{"formula": "cubic CsPbF3", "sg": "Pm-3m, No. 221", "case": "+1% equibiaxial strain in (001)", "xc": "LDA", "total energy per atom referenced to zero strain [meV/atom]": 1.203, "average in-plane normal stress (+ tensile, − compressive) [GPa]": 1.296}
{"formula": "LaTaO2Se2", "sg": "R-3m", "xc": "SevenNet-l3i5 (machine-learned potential)", "isotropic shear modulus μ (Hill approximation) [GPa]": 33.42, "modulus of elasticity (Hill average) [GPa]": 91.31, "second-order elastic constant C11 [GPa]": 139.4, "second-order elastic constant C12 [GPa]": 94.46, "second-order elastic constant C13 [GPa]": 89.69, "second-order elastic constant C33 [GPa]": 212.1}
{"formula": "Ta6C5", "sg": "C2/m, No. 12", "xc": "PBEsol", "N(E) within ~0.4 eV of E_F [states/eV per atom]": 0.317}
{"formula": "Cr2Mn2O7", "sg": "Fdd2", "xc": "PBE+U", "volume per atom [A^3/atom]": 12.6}
{"formula": "Ge3Si5", "sg": "Amm2", "case": "-2.4% uniaxial strain along [010], other dimensions held", "xc": "GFN1-xTB (tight binding)", "remark": "without LO-TO splitting", "top zone-centre optical mode [cm-1]": 450}
{"formula": "PbSe", "sg": "P63/mmc, No. 194", "xc": "PBEsol", "remark": "without LO-TO splitting", "top zone-centre optical mode [cm-1]": 125}
{"formula": "AlTaO4", "sg": "P-4m2, No. 115", "xc": "GW (G0W0 from PBE)", "calculated smallest direct gap [eV]": 4.548}
{"formula": "ordered Mg0.2Zn0.8O", "sg": "I-4m2, No. 119", "case": "+1% equibiaxial strain in (110)", "xc": "PBEsol", "calculated energy band gap [eV]": 0.94, "experiment": "Mg0.2Zn0.8O (alloy, wurtzite, P63mc): optical gap 3.75 eV (film, 300 K, nominal composition, Mg fraction 0.1725 by EDX, Tauc plot of absorption)"}
{"formula": "HfZr3WC5", "sg": "R3m, No. 160", "case": "uniaxial strain ε = -1.5% along [11-20]", "xc": "PBEsol", "avg. transverse strain ε_T [%]": 0.338}
{"formula": "Hf2InC MAX phase", "sg": "P63/mmc", "case": "+2.4% uniaxial strain along [1-100]", "xc": "LDA", "calculated energy band gap [eV]": 0.00, "experiment": "unstrained Hf2InC (211 MAX phase, P63/mmc): band gap 0 eV (a metal, no gap)"}
{"formula": "NaCl-type BaSe", "xc": "r2SCAN", "remark": "without LO-TO splitting", "top zone-centre optical mode [cm-1]": 107, "experiment": "highest zone-centre phonon 100 cm⁻¹ (infrared reflection TO mode)"}
{"formula": "ordered HfSe1.5Te0.5", "sg": "P3m1, No. 156", "case": "25% unlike-species pairs, P3m1 ordering", "xc": "PBE+D3(BJ)", "a-axis length [angstrom]": 3.744, "cell length c [angstrom]": 12.49, "volumetric mass density [g/cm3]": 7.902, "avg. NN distance r_NN [angstrom]": 2.698}
{"formula": "Bi2InGaO6", "sg": "P-6m2, No. 187", "xc": "PBE", "harmonic mean of the directional hole effective masses [m₀]": 1.307}
{"formula": "InScO3", "sg": "P63/mmc", "case": "+1.5% biaxial strain in the (0001) plane", "xc": "PBEsol", "a-axis length [angstrom]": 3.474, "cell length c [angstrom]": 12.36, "volumetric mass density [g/cm3]": 5.341, "avg. NN distance r_NN [angstrom]": 2.088, "minimum first-shell distance around Sc [angstrom]": 2.006, "first-shell Sc bond distance (max.) [angstrom]": 2.096}
{"formula": "wurtzite GaN", "case": "+1.5% equibiaxial strain in (11-20)", "xc": "Stillinger-Weber (force field)", "remark": "without LO-TO splitting", "top zone-centre optical mode [cm-1]": 853, "experiment": "unstrained GaN (P63mc): highest zone-centre phonon 692 cm⁻¹ (300 K, inelastic x-ray scattering)"}
{"formula": "LaTa3O9", "sg": "C2/m", "xc": "PBEsol", "a-axis length [angstrom]": 16.64, "b [angstrom]": 5.541, "cell length c [angstrom]": 9.673, "volumetric mass density [g/cm3]": 7.511, "avg. NN distance r_NN [angstrom]": 2.001, "conventional unit-cell parameter β [degrees]": 125.0}
{"formula": "RuB2", "sg": "Pmmn, No. 59", "xc": "LDA", "N(E) within ~0.2 eV of E_F [states/eV per atom]": 0.212}
{"formula": "ordered Mg0.125Zn0.875O", "sg": "Pm, No. 6", "xc": "PBEsol", "harmonic mean of the directional hole effective masses [m₀]": 0.507}
{"formula": "wurtzite MgSe", "xc": "PBEsol", "volume per atom [A^3/atom]": 26.2}
{"formula": "diamond-cubic Ge", "xc": "r2SCAN", "calculated smallest direct gap [eV]": 0.371}
{"formula": "TiSeTe", "case": "2D slab", "xc": "PBE", "remark": "doubtful: differences from other cells or methods may come from unequal k-meshes, smearings or other settings", "average in-plane Young's modulus of the sheet [N/m]": 49.51}
{"formula": "Ti3GeO8", "sg": "P3m1, No. 156", "case": "+1% equibiaxial strain in (11-20)", "xc": "PBEsol", "calculated smallest direct gap [eV]": 3.480}
{"formula": "In6P5As", "sg": "Pmm2, No. 25", "xc": "PBE", "remark": "doubtful: the gap is so narrow that the bands may be inverted", "harmonic mean of the directional hole effective masses [m₀]": 0.058}
{"formula": "ordered Si0.5Ge0.5", "sg": "Pmma, No. 51", "case": "-0.5% equibiaxial strain in (001)", "xc": "PET-OMat-S (machine-learned potential)", "minimum optical phonon frequency ω_min at the Γ point (imaginary modes negative) [cm-1]": 100.0}
{"formula": "ScNiSn", "sg": "Pnma, No. 62", "xc": "PBE", "a-axis length [angstrom]": 6.660, "b [angstrom]": 4.381, "cell length c [angstrom]": 7.503, "experiment": "a = 6.625, b = 4.333, c = 7.536 Å (diffraction, on the paper's own axes)"}
{"formula": "TaSSe", "sg": "P63mc, No. 186", "xc": "PBE+D3(BJ)", "remark": "doubtful", "N(E) within ~0.4 eV of E_F [states/eV per atom]": 0.632}
{"formula": "ordered Sc0.8In0.2N", "sg": "R-3m, No. 166", "case": "(0001) biaxial strain, ε_∥ = -3%, ε_⊥ = 0", "xc": "PBE", "remark": "doubtful: the gap is so narrow that the bands may be inverted", "conduction-band effective mass [m₀]": 0.35}
{"formula": "TiPt3SSe7", "sg": "Pm, No. 6", "case": "uniaxial strain ε = +1.6% along [010]", "xc": "LDA", "N(E) within ~0.4 eV of E_F [states/eV per atom]": 0.242}
{"formula": "La2FeBiO6", "sg": "R-3, No. 148", "xc": "PBE", "remark": "not the ground state", "volumetric mass density [g/cm3]": 7.101, "avg. NN distance r_NN [angstrom]": 2.156, "a-axis length [angstrom]": 6.053, "cell length c [angstrom]": 14.12, "avg. NN distance at the Bi site (6 neighbors) [angstrom]": 2.375}
{"formula": "Sr2TiMnO6", "sg": "P4/mmm, No. 123", "xc": "PET-OMat-S (machine-learned potential)", "remark": "not the ground state; without LO-TO splitting", "top zone-centre optical mode [cm-1]": 656}
{"formula": "Li5Ni9P7", "sg": "P-6, No. 174", "xc": "PBE", "a-axis length [angstrom]": 9.006, "cell length c [angstrom]": 3.635}
{"formula": "CrCS", "sg": "Pmn21, No. 31", "case": "-0.8% equibiaxial strain in (001)", "xc": "MACE-MPA-0 (machine-learned potential)", "remark": "doubtful: it relaxed to a cell whose proportions differ from the given one's by over 8%", "total energy per atom referenced to zero strain [meV/atom]": 0.687, "average in-plane normal stress (+ tensile, − compressive) [GPa]": -1.166}